{"formula": "Y4PtIn3", "sg": "P4/mmm", "case": "(110) surface, 5.0 Å film", "xc": "r2SCAN", "calculated bandgap energy [eV]": 0.00}
{"formula": "monoclinic RbKIn2Sb2H2", "sg": "No. 6", "xc": "r2SCAN", "calculated bandgap energy [eV]": 1.13}
{"formula": "tetragonal LTB", "sg": "No. 110", "case": "O-site F (F_O) (site 3 of 4), 1 in 28", "xc": "r2SCAN", "calculated largest E_g near the Fermi energy [eV]": 3.351, "calculated E_gap (HOMO-LUMO) [eV]": 2.329, "lab value": "undoped Li2B4O7 (I41cd): optical gap 7.3 eV (absorption edge)"}
{"formula": "triclinic Cu4In3AlSe8", "sg": "No. 1", "case": "In-site Sn (Sn_In) (site 3 of 3), 1 in 6", "xc": "HSE06", "remark": "doubtful", "calculated largest E_g near the Fermi energy [eV]": 0.674, "lab value": "CuIn0.75Al0.25Se2 (alloy, I-42d): band gap 1.25 eV (film, long-wavelength edge of solar-cell quantum efficiency)"}
{"formula": "monoclinic Mg6S5Se", "sg": "No. 12", "case": "(010)-oriented surface, 5.5 Å film", "xc": "PBEsol", "ionization potential (IP) [eV]": 4.62}
{"formula": "cubic CoHfF6", "sg": "No. 225", "case": "Co-site Cu (Cu_Co), 1 in 4", "xc": "r2SCAN+rVV10", "remark": "doubtful: the run may have ended in a false, metastable or unconverged electronic or spin state", "ΔE_sub [eV]": 0.77}
{"formula": "4H-elemental silver", "case": "substitutional Mo atom (Mo_Ag) (site 1 of 2), 1 in 36", "xc": "PBEsol+DMFT", "maximum dynamically screened moment of a d shell in the paramagnetic state [μB]": 2.507, "instantaneous d-shell moment (maximum over sites) [μB]": 2.978}
{"formula": "tetragonal ditungsten boride", "sg": "No. 140", "case": "B-site Ga (Ga_B), 1 in 8", "xc": "PBEsol", "ΔE_sub [eV]": 2.38}